Calculated properties

Al3GaP4 (P-43m) by GFN1-xTB (tight binding) -> mean atomic volume 21.6 Å³ per atom
Ga2AsN (P-4m2) by GGA-PBE -> mean atomic volume 17.1 Å³ per atom
hexagonal cadmium telluride by GGA-PBE -> mean atomic volume 36.3 Å³ per atom; vs lab value: CdTe (F-43m): volume 34.01 Å³/atom (diffraction)
Mg3Sn2PbS3Se3 (Cm) by GGA-PBE -> mean atomic volume 23.4 Å³ per atom